Simulation summary

According to r²SCAN, MoSiGe (P3₂12, No. 153) (+1.5% (0001) biaxial strain) (remark: without LO-TO splitting) has a highest zone-center phonon of 358 cm-1.

At the PET-OMAD-S (machine-learned potential) level, VZr₂B₄ (Immm, No. 71) (with the lattice vectors of Ta₂VB₄) (remark: without LO-TO splitting) shows a highest zone-center phonon of 1051 cm-1.

According to MACE-MPA-0 (machine-learned potential), Sn4SSeTe2 (R3m) (on the lattice of Pb4SSeTe2) (remark: without LO-TO splitting) has a highest zone-center phonon of 186 cm-1.

At the GGA-PBEsol level, In7N2P4As (R3m) (-1.5% uniaxial strain along [11-20]) (remark: without LO-TO splitting) shows a highest zone-center phonon of 501 cm-1.

At the PET-MAD-S 1.6 (machine-learned potential) level, Al₅Ir₃ (P2/m, No. 10) (remark: without LO-TO splitting) shows a highest zone-center phonon of 437 cm-1.

According to GGA-PBEsol, VInAsF6 (P3) (remark: without LO-TO splitting) has a highest zone-center phonon of 495 cm-1.

According to GFN1-xTB (tight binding), Al₃P₂As (I4̄m2, No. 119) (+1% (001) biaxial strain) (remark: without LO-TO splitting) has a highest zone-center phonon of 398 cm-1.

At the rVV10 level, tin sesquioxide (C2/m, No. 12) (+1% (001) biaxial strain) (remark: without LO-TO splitting) shows a highest zone-center phonon of 609 cm-1.

According to HSE12, Sn₂Co₂Ni (P6̄m2, No. 187) (remark: not the ground state; doubtful: the run may have ended in a false, metastable or unconverged electronic or spin state; without LO-TO splitting) has a highest zone-center phonon of 250 cm-1.

According to GGA-PBEsol, Pt₄Cu (I4/m, No. 87) (+1.6% (001) biaxial strain) (remark: without LO-TO splitting) has a highest zone-center phonon of 183 cm-1.

According to HSE06, CdInCsBr₆ (P312, No. 149) (remark: without LO-TO splitting) has a highest zone-center phonon of 184 cm-1.

At the GGA-PBEsol level, lead zirconate (P2₁/m, No. 11) (at 12 GPa) (remark: without LO-TO splitting) shows a highest zone-center phonon of 680 cm-1.

At the MACE-MPA-0 (machine-learned potential) level, L12 Co₃Ti (Pm3̄m, No. 221) ((001) biaxial strain, ε_∥ = +1.5%, ε_⊥ = 0) (remark: without LO-TO splitting) shows a highest zone-center phonon of 266 cm-1.

According to HSEsol, vanadium digermanide (I4/mmm, No. 139) (remark: without LO-TO splitting) has a highest zone-center phonon of 264 cm-1.

At the r²SCAN level, Co₂Pt (Cmcm, No. 63) (remark: without LO-TO splitting) shows a highest zone-center phonon of 254 cm-1.

According to BLYP+U, HfTiN2O (I4mm) (-0.8% biaxial strain in the (110) plane) (remark: without LO-TO splitting) has a highest zone-center phonon of 782 cm-1.

According to r²SCAN, AlScN₂ (R3̄m, No. 166) (remark: without LO-TO splitting) has a highest zone-center phonon of 702 cm-1.

According to LDA, Fe₂LaC₂ (I4/mmm, No. 139) (+4.5% (001) biaxial strain) (remark: without LO-TO splitting) has a highest zone-center phonon of 584 cm-1.

According to GGA-PBEsol, Sn₈AuAgIr₂ (I4/mmm, No. 139) (+4.5% shear deformation between [001] and [100]) (remark: without LO-TO splitting) has a highest zone-center phonon of 169 cm-1.

According to PET-OMAD-S+D3(BJ) (machine-learned potential), HP1-silicon disulfide (at 2 GPa) (remark: without LO-TO splitting) has a highest zone-center phonon of 602 cm-1. When SiS2 (bulk chain structure of edge-sharing tetrahedra, Ibam) at ambient pressure is measured, the highest zone-centre phonon is 630 cm⁻¹ (Raman).

At the GGA-PBEsol level, Ca6PtAg (Amm2) (+2.25% uniaxial strain along [010], other dimensions held) (remark: without LO-TO splitting) shows a highest zone-center phonon of 195 cm-1.

At the HSE06+D3 level, H₆O₂ICl (R3m, No. 160) (-2% (0001) biaxial strain) (remark: without LO-TO splitting) shows a highest zone-center phonon of 3100 cm-1.

At the HSE06 level, Co₂CaSi₂ (I4/mmm, No. 139) ((001) biaxial strain, ε_∥ = +2.4%, ε_⊥ = 0) (remark: without LO-TO splitting) shows a highest zone-center phonon of 377 cm-1.

At the r²SCAN level, CdAu (Pnma, No. 62) (remark: without LO-TO splitting) shows a highest zone-center phonon of 149 cm-1.